At the OFR2 level, Nb6PtSn (Pm-3) shows a volume of 17.6 Å³ per atom.
According to GGA-PBEsol, diamond (C) (+3% (110) biaxial strain, out-of-plane dimension fixed) has a static dielectric constant of 6.0. Experimentally, unstrained C (diamond, Fd-3m) has a static permittivity of 5.68 (at 1 GHz).
According to HSE, AuIn (P4/nmm) has a volume of 21.2 Å³ per atom.
At the HSE level, Au2AgPd2Sn (P-4m2) shows a theoretical band gap of 0.00 eV.
At the MS-B86bl level, NbHfTaC3 (Imm2) (on the lattice of VHfTaC3) shows a density of states within about 0.2 eV of the Fermi level of 0.268 states/eV per atom.
According to GGA-PBEsol, InGaPSb (P3m1) (strained +2.25% in shear between [0001] and [1-100]) has an energy relative to the unstrained cell of 0.997 meV/atom and a shear stress of 0.530 GPa.
At the GGA-PBEsol level, HfPtNiZn (F-43m) shows a bulk modulus of 184 GPa.
At the DFT-LDA level, Ba3Hf2PbO9 (P-3m1) shows a volume of 14.4 Å³ per atom.
At the HSEsol level, AgInSe2 (R-3m) (-1.5% uniaxial deformation along [1-100]) shows a volume of 21.7 Å³ per atom. In the lab, unstrained AgInSe2 (I-42d) shows a volume of 27.27 Å³/atom (diffraction).
According to r²SCAN, Al6N5As (P31m) has a mean electron effective mass of 0.28 electron masses.
At the GGA-PBEsol level, Rb2Au2HfS4 (C222) (lattice fixed to that of Rb2Ag2HfS4) (remark: without LO-TO splitting) shows a highest zone-center phonon frequency of 354 cm⁻¹.
According to SevenNet-l3i5 (machine-learned potential), TlAlPAs (R3m) has a formation energy of -0.15 eV per atom.
According to GGA-PBEsol, SnAu2Sb (Pm) has a bulk modulus of 97 GPa.
According to GGA-PBEsol, YGa2Si2 (C2/m) has a lowest optical phonon at the zone centre (negative if imaginary) of 53.36 cm⁻¹.
At the r²SCAN level, Be2Al2Si2P5N (P1) (remark: doubtful: differences from other cells or methods may come from unequal k-meshes, smearings or other settings) shows a mean electronic relative permittivity of 8.540.
At the GGA-PBEsol level, Y3AgAl5 (P-62m) shows a volume of 20.5 Å³ per atom.